DFT results

L12 MnPt3 (Pm-3m) was studied in PBE, where its net spin moment equals 1.06 μB per atom. When it is measured, the saturation moment per atom is 1.03 μB (Cu3Au type, 77 K).
cubic AgCo2Sn (F-43m) was studied in PBEsol, where its electronic density of states near the Fermi level (within about 0.2 eV) equals 1.333 states/eV per atom, its average Fermi velocity equals 2.202 10⁵ m/s, its spin polarisation of the electronic states near the Fermi level equals -72.95 % and its largest local magnetic moment (spin contribution) equals 1.644 μ_B.
Within revPBE+D3(BJ), hexagonal lanthanum(III) chloride is found to have an atomic volume of 26.0 A^3/atom.
Within rev-vdW-DF2, hexagonal BiTaTe4 (P-6m2) (-2.25% strain along the [11-20] axis, no transverse cell relaxation) is found to have a theoretical band-gap energy of 0.00 eV.
Na4SiO4 (P-1) (-1% uniaxial strain along [010]) was studied in PBE, where its strain energy Es equals 0.372 meV per atom and its uniaxial stress (tension positive) equals -0.857 GPa.
Within SevenNet-0 (machine-learned potential), YNbPt2 (Amm2) is found to have an atomic volume of 19.6 A^3/atom.
trigonal V3ReS4Se4 (P3m1) (under an applied pressure of 4 GPa) was studied in PBE+D3(BJ), where its net spin moment equals 0.14 μB per atom.
Mn3FePd3Ni (Imm2) (+3% uniaxial strain along [100]) was studied in AM05 (remark: not the ground state), where its net spin moment equals 2.04 μB per atom.
trigonal In2AlSbAs2 (P3m1) (ε_biax = -0.8% in the (0001) plane) was studied in PBE0, where its theoretical band-gap energy equals 0.00 eV.
trigonal Zn4S3O (P3m1) (ε_biax = +2% in the (0001) plane) was studied in PBEsol, where its theoretical smallest valence-to-conduction band gap at the same k-point equals 0.929 eV.
zincblende indium(III) arsenide (F-43m) was studied in PBEsol (remark: without LO-TO splitting), where its top zone-centre optical mode equals 215 cm^-1. Experimentally, it has a highest zone-centre phonon of 217.4 cm⁻¹ (zincblende, 300 K, polarized micro-Raman).
Within PBE, Ag2PbSnSe4 (I-4) (+2.25% shear strain between [110] and [001]) (remark: doubtful) is found to have an electron effective mass of 0.42 m0.
Within PET-OMAD-S+D3(BJ) (machine-learned potential), monoclinic Y3InGa3AlN8 (Pm) (+1% strain applied along the [001] axis) is found to have an atomic volume of 13.8 A^3/atom.
Within PBEsol, hexagonal Na2MgSn (P63/mmc) (remark: without LO-TO splitting) is found to have a top zone-centre optical mode of 236 cm^-1.
Within PBEsol, tetragonal RbKMg2F6 (P4/mmm) (ε_biax = -2.4% in the (001) plane) is found to have a strain energy Es of 8.561 meV per atom and a mean in-plane stress (negative in compression) of -4.150 GPa.
Within PBEsol, rhombohedral ordered Hf0.2Ti0.8N (R-3m) is found to have a cell parameter a of 3.025 Å, a lattice constant c of 36.85 Å, a ρ_calc of 7.505 g/cm3, an average distance from each atom to its closest neighbor of 2.127 Å, a shortest center-to-vertex distance in the Ti coordination polyhedron of 2.113 Å and a maximum first-shell Ti–neighbour separation r_max of 2.134 Å.